Simulation summary

formula & symmetry & case & theory & remark & result & experiment \\
\hline
ZrIrBi & F-43m & - & PBEsol & - & ΔH$_f$ -0.66 eV atom⁻¹ & - \\
In5Ga2P7 & I-4m2 & - & PBEsol & - & C$_{33}$ 104.6 GPa; C$_{44}$ 47.30 GPa; Poisson's ratio (Hill) 0.281; empirically estimated Vickers hardness 5.482 GPa; longitudinal wave velocity of the polycrystalline aggregate 5.074 km s⁻¹; transverse sound velocity v$_t$ of the polycrystalline aggregate 2.799 km s⁻¹ & - \\
CuO & F-43m & - & MACE-MPA-0 (machine-learned potential) & without LO-TO splitting & maximum zone-center phonon frequency (no LO-TO splitting) 294 cm^-1 & CuO (monoclinic tenorite, C2/c): highest zone-centre phonon = 633.5 cm⁻¹ (powder, in situ Raman) \\
YAlGe & Cmcm & - & WC & - & DOS near E$_F$ (about ±0.2 eV) 0.269 states/eV per atom & - \\
Ti2N2O & I4/mmm & - & vdW-DF3-opt1 & - & softest optical mode frequency at q = 0 (negative if unstable) 198.0 cm^-1 & - \\
L12-ordered Au$_3$Cu & - & -3% uniaxial strain along [111] & PET-OMAD-S (machine-learned potential) & - & strain-induced change in total energy 5.267 meV per atom; longitudinal stress in uniaxial tension (+) or compression (−) -3.622 GPa & - \\
GePb$_2$Te$_3$ & P$\bar{3}$m1 & - & r2SCAN & - & computed lowest direct band-gap energy E$_{dir}$ 0.902 eV & - \\
Zr$_3$Au & P4/mmm & - & r2SCAN & - & DOS near E$_F$ (about ±0.2 eV) 0.731 states/eV per atom; average band velocity magnitude at E$_F$ 3.037 10⁵ m/s; G$_{Hill}$ 45.41 GPa; Young's modulus (Voigt–Reuss–Hill average) 120.3 GPa; C$_{11}$ 183.2 GPa; C$_{12}$ 59.14 GPa & - \\
molybdenum trisulphide & Imma & +2% biaxial strain in the (001) plane & CHGNet 0.3.0 (machine-learned potential) & without LO-TO splitting & maximum zone-center phonon frequency (no LO-TO splitting) 493 cm^-1 & - \\
titanium monofluoride & R$\bar{3}$m & -1% biaxial strain in the (0001) plane & r2SCAN+D3(BJ) & without LO-TO splitting & maximum zone-center phonon frequency (no LO-TO splitting) 548 cm^-1 & - \\
Li$_2$CdI$_4$ & P$\bar{4}$2m & +2.4% biaxial strain in the (001) plane, other dimensions held & r2SCAN & - & strain-induced change in total energy 3.036 meV per atom; mean in-plane stress (negative in compression) 0.509 GPa & - \\
CsCl-type PdLi & Pm-3m & - & PBEsol & - & mean atomic volume 12.7 Å3/atom & volume = 13.31 Å³/atom (diffraction) \\
Ge$_3$Te$_4$ & R$\bar{3}$m & - & r2SCAN & doubtful & DOS near E$_F$ (about ±0.2 eV) 0.484 states/eV per atom & - \\
V$_4$Se$_5$S$_3$ & Cm & - & r2SCAN+D3(BJ) & - & density 4.890 g/cm³; average nearest-neighbor distance ⟨d$_{NN}$⟩ 2.380 Å; lattice parameter a 11.54 Å; b 6.680 Å; c-axis length 7.288 Å; lattice parameter β (conventional cell) 122.9 degrees & - \\
CdZnSi$_2$SbP$_3$ & P1 & at 4 GPa & PBEsol & - & mean atomic volume 20.7 Å3/atom & - \\
Sr2Ag2MgO2Se2 & I4/mmm & - & MACE-MPA-0+D3(BJ) (machine-learned potential) & - & ΔH$_f$ -1.80 eV atom⁻¹ & - \\
Mg$_3$Cd$_4$S$_5$Se$_2$ & R3m & - & PBEsol+D3 & - & mean atomic volume 24.2 Å3/atom & - \\
rhombohedral tungsten disulphide & - & -0.5% uniaxial strain along [11-20] & rev-vdW-DF2 & - & softest optical mode frequency at q = 0 (negative if unstable) 290.9 cm^-1; direction-averaged lattice contribution to the thermal conductivity at 300 K 120.4 W m⁻¹ K⁻¹; phonon thermal conductivity perpendicular to the c-axis at 300 K 179.0 W m⁻¹ K⁻¹; c-axis component of the lattice thermal conductivity tensor at 300 K 3.136 W m⁻¹ K⁻¹; mean phonon thermal conductivity κ$_{ph}$ at 300 K, excluding phonon-isotope scattering 164.0 W m⁻¹ K⁻¹ & unstrained WS2 (P63/mmc): thermal conductivity = 53 W/(m K) (bilayer), thermal conductivity = 124 W/(m K) (in the basal plane, 295 K), thermal conductivity = 2.9 W/(m K) (along c, 295 K, frequency-domain thermoreflectance) \\
Mg$_2$ZnCd$_3$S$_2$Se$_4$ & P1 & - & HSE06 & - & ΔH$_f$ -1.03 eV atom⁻¹ & - \\
WNb2VC4 & Pmm2 & - & r2SCAN & - & mean atomic volume 10.7 Å3/atom & - \\
Al$_5$As$_4$Sb & I$\bar{4}$m2 & - & mBJ & - & computed lowest direct band-gap energy E$_{dir}$ 1.821 eV & - \\
AlScIn$_2$N$_4$ & I4/mmm & at 8 GPa & PBEsol & without LO-TO splitting & maximum zone-center phonon frequency (no LO-TO splitting) 623 cm^-1 & - \\
Tl$_4$SSe & C2/m & - & r2SCAN+rVV10 & - & K$_0$ 22 GPa & - \\
BaSr$_2$Ti$_3$O$_9$ & P4/mmm & - & PBE0-1/3 & - & computed VBM–CBM gap 4.80 eV & - \\
NiCu$_2$Zn & P4/mmm & - & vdW-DF-C09 & - & mean atomic volume 11.4 Å3/atom & volume = 12.01 Å³/atom (diffraction) \\
Ca$_2$Au$_2$AsP & P3m1 & - & HSE06 & doubtful & G$_{Hill}$ 35.38 GPa; Young's modulus (Voigt–Reuss–Hill average) 90.92 GPa; C$_{11}$ 165.0 GPa; C$_{12}$ 85.17 GPa; C$_{13}$ 26.72 GPa; C$_{33}$ 86.15 GPa & - \\
VNi$_6$Bi & P4/mmm & -3% biaxial strain in the (001) plane & LDA & - & mean atomic volume 11.5 Å3/atom & - \\
Cu$_2$InGaSe$_4$ & I$\bar{4}$2m & - & rMS-RPBEl & - & mean atomic volume 23.6 Å3/atom & - \\
ScBiSe$_3$ & P2$_1$/m & - & r2SCAN & - & ΔH$_f$ -1.18 eV atom⁻¹ & - \\
platinum monoboride & Pnma & - & HISS & - & computed VBM–CBM gap 0.00 eV & - \\
Ba2BiTaO6 & C2/m & +1% biaxial strain in the (100) plane & LDA & - & mean atomic volume 15.5 Å3/atom & - \\
HfZr$_2$Ti$_6$CN$_2$ & Cm & - & PBEsol & - & mean atomic volume 14.9 Å3/atom & - \\